Experimentally, WSe2 (P63/mmc) has a band gap of 1.2 eV (2H). DFT-LDA predicts that 2H-tungsten diselenide has a calculated band gap Eg of 0.96 eV.

GW (G0W0 from HSE06) gives orthorhombic H2HgNCl in Pmma (-0.5% uniaxial strain along [010]) a calculated band gap Eg of 5.11 eV.

HSE06 hybrid DFT gives rhombohedral B4NP2As in R3m a calculated band gap Eg of 0.89 eV.

DFT (PBEsol) predicts that Cs2ZnCl4 in I4/mmm has a calculated band gap Eg of 3.38 eV.

BLYP gives trigonal PbGe in P3m1 a calculated band gap Eg of 0.00 eV.

AM05 predicts that cubic MnRhPtAl in F-43m has a calculated band gap Eg of 0.00 eV.

DD-RSH-CAM+SOC predicts that tetragonal Zn2SnSiN4 in I-4 has a calculated band gap Eg of 3.25 eV.

HISS gives In2SbSe in P4/mmm (on the lattice of In2SbTe) a calculated band gap Eg of 0.00 eV.

As measured, unstrained Ir (fcc, Fm-3m) has a band gap of 0 eV (a metal, no gap). HSEsol gives iridium (+1.6% biaxial strain in the (111) plane) a calculated band gap Eg of 0.00 eV.

HSE06 hybrid DFT predicts that monoclinic KAgZn3O4 in Cm (+2.4% biaxial strain in the (010) plane, other dimensions held) has a calculated band gap Eg of 1.61 eV.

HSE06 hybrid DFT gives orthorhombic CdIr3 in Imm2 a calculated band gap Eg of 0.00 eV.

HSE06 hybrid DFT predicts that rhombohedral ErZnAsO in R-3m (remark: doubtful: the result may owe much to the strain of another method's geometry) has a calculated band gap Eg of 0.31 eV.

SCAN gives cubic Ru4Al3Sn in Im-3m a calculated band gap Eg of 0.00 eV.

HSE06 hybrid DFT gives tetragonal RuIr in P4/nmm (on the lattice of RuNi) a calculated band gap Eg of 0.00 eV.

HSE06 hybrid DFT gives cubic ZrPtCuAl in F-43m a calculated band gap Eg of 0.00 eV.

In the lab, unstrained AlSb (F-43m) shows a band gap of 1.63 eV (300 K). DD-r2SCANH predicts that wurtzite AlSb in P63mc (+0.75% biaxial strain in the (0001) plane) has a calculated band gap Eg of 1.61 eV.

BEEF-vdW gives RbH2I in Pmmn (on the lattice of CsH2I) (remark: doubtful: it relaxed to a cell whose proportions differ from the given one's by over 8%) a calculated band gap Eg of 4.03 eV.

HLE17 gives rhombohedral sodium yttrium oxide in R3m a calculated band gap Eg of 5.26 eV.

r2SCAN meta-GGA predicts that rhombohedral CuInAl3GaO8 in R3m (-0.5% biaxial strain in the (0001) plane) has a calculated band gap Eg of 0.24 eV.

TM predicts that MgZrF6 in R-3 (remark: doubtful: it relaxed to a cell whose proportions differ from the given one's by over 8%) has a calculated band gap Eg of 6.97 eV.

HSE06 hybrid DFT predicts that tetragonal NbRhZn in I4mm has a calculated band gap Eg of 0.00 eV.

evGW0@r2SCAN gives monoclinic Rb2CsKAg4S4 in C2/m a calculated band gap Eg of 1.27 eV.

DD-r2SCANH gives BiMoN3 in Cmcm (on the lattice of YMoN3) a calculated band gap Eg of 0.92 eV.

Measurements on Al0.8In0.2N (alloy, P63mc) find a band gap of 4.24 eV (film, along c, 300 K, spectroscopic ellipsometry). r2SCAN+rVV10 predicts that rhombohedral InAl4N5 in R-3m (at 4 GPa) has a calculated band gap Eg of 3.68 eV.